Simulation summary

tetravanadium heptoxide (V4O7) [P-1, no. 2] | r2SCAN+U | maximum atomic magnetic moment μ_max 1.43 Bohr magnetons | J_s 0.63 T | energy of the lowest non-ferromagnetic order relative to the ferromagnetic state 7 meV per magnetic atom
Cr2AlC MAX phase [P63/mmc] | PBEsol | average volume per atom 10.8 Å³ per atom
YRh3 [P63/mmc, no. 194] | r2SCAN | E_form -0.60 eV per atom
fluorite-type PtAl2 [Fm-3m] | r2SCAN | net magnetization 0.00 μB per atom
ferric oxide (Fe2O3) [Ia-3, no. 206] | r2SCAN+U | maximum atomic magnetic moment μ_max 3.97 Bohr magnetons | J_s 0.00 T | energy of the lowest non-ferromagnetic order relative to the ferromagnetic state -126 meV per magnetic atom [experimental value: ordered moment = 3.65 μB (for Fe, 10 K, neutron powder diffraction); Fe2O3 (γ (maghemite)): saturation magnetisation = 0.503 T (0 K)]
HgZnSeS [R3m, no. 160] | r2SCAN+rVV10 | E_form -0.53 eV per atom
SbAsSe3 [Pnma, no. 62] | a photovoltaic cell's simulation (drift-diffusion, with HSE06's gap and AMSET on r2SCAN's bands) | PCE under solar illumination 6.41 % | FF under sunlight 60 % | J_sc/P_in under sunlight 357 mA/W | open-circuit voltage under solar illumination 0.30 V
strontium iodide (SrI2) [Pnma, no. 62] | diffusion Monte Carlo on cohesion (with LDA's fixed nodes) | cohesive energy E_coh from diffusion quantum Monte Carlo 3.48 eV per atom [experimental value: SrI2 (Pbca): cohesive energy = 3.23 eV per atom (heats of formation)]
Y2Ru(102) slab [Pnma, no. 62] | r2SCAN | E_vac − E_F 2.94 eV
MgV4O10 [P-1, no. 2] | r2SCAN+U | average volume per atom 12.1 Å³ per atom
Y3GeSe2(103) slab [Immm, no. 71] | r2SCAN | γ_surf 0.70 J m⁻²
YPt5Al2 [I4/mmm] | r2SCAN | E_form -1.14 eV per atom
Fe6Al2B [P-62m, no. 189] | r2SCAN | net magnetization 1.61 μB per atom
CuSbSe [Pbcn] | HSE06 | theoretical direct band gap 0.55 eV
Mg3WN4 [Pmn21, no. 31] | r2SCAN | compression modulus 130 GPa
alpha-manganese selenide [Fm-3m, no. 225] | r2SCAN | net magnetization 0.00 μB per atom
full-Heusler Co2MnGe | r2SCAN | shear elastic modulus 108 GPa | E 277 GPa
monoclinic potassium hexabromotellurate(010) slab | r2SCAN+rVV10 | γ_surf 0.19 J m⁻²
K2AuP [Cmcm, no. 63] | r2SCAN+rVV10 | shear elastic modulus 13 GPa | E 34 GPa
LiMn4N4 [I4/m, no. 87], u: 6.8, j: 0.95, double counting: following, bands: pbesol, kelvin: 600 | PBEsol+DMFT at 600 K with U = 6.8 eV and J = 0.95 eV, paramagnetic | PM-state E_gap (DMFT) 0.0 eV | largest long-lived local moment along one axis in paramagnetic DMFT 3.61 Bohr magnetons | largest DMFT instantaneous on-site magnetic moment (z component) 3.83 Bohr magnetons
K2HgGeSe4 [I-42m, no. 121] | r2SCAN | compression modulus 24 GPa
Sc3Fe7B2 [R-3m, no. 166] | r2SCAN | E_form -0.26 eV per atom
Sr2ScF7 [P21/c, no. 14] | r2SCAN+rVV10 | average volume per atom 13.4 Å³ per atom
indium sulfide (In2S3) [Imm2, no. 44] | r2SCAN+rVV10 | compression modulus 30 GPa [experimental value: In2S3 (I41/amd): bulk modulus = 63 GPa (powder, high-pressure X-ray diffraction)]
Zn2VO4 [Imma, no. 74] | r2SCAN+rVV10 | theoretical density 5.58 g/cm³ | energy above the lowest-energy combination of other phases 19 meV atom⁻¹ | E_coh 4.90 eV per atom [experimental value: Zn2VO4 (Fd-3m): density = 5200 kg/m³, or 5.2 g/cm³]
MgFeCrO4 [Imma, no. 74] | spin-polarised G₀W₀@HSE06 (with r2SCAN+U's spin-orbit coupling added) | conduction band edge spin splitting (HSE06+G0W0 with SOC) 1.95 eV | SOC-corrected G₀W₀ bandgap (HSE06 starting point) 3.63 eV | E(lowest empty d) − E_CBM (G₀W₀/HSE06 + SOC) 0.00 eV
Cu(IO3)2 [P21/m] | r2SCAN+U+rVV10 | stabilisation energy of spiral magnetic order with respect to the lowest-energy collinear order 0.0 meV per magnetic atom | deviation from collinearity of the nearest mutually rotated spins in the spin spiral 0.00 degrees | turn angle per unit length of the magnetic spiral 0 ° per nm
CdSiS3 [Pc, no. 7] | r2SCAN | average volume per atom 24.3 Å³ per atom
WC-type hafnium monosulfide | r2SCAN | E_form -1.71 eV per atom
Bi3SeS2(0001) slab [P-3m1, no. 164] | r2SCAN+rVV10 | E_vac − E_F 5.01 eV
RbBr4 [P1, no. 1] | r2SCAN+rVV10 | compression modulus 12 GPa
Zr2VMn3 [P63/mmc, no. 194] | r2SCAN | E_form -0.16 eV per atom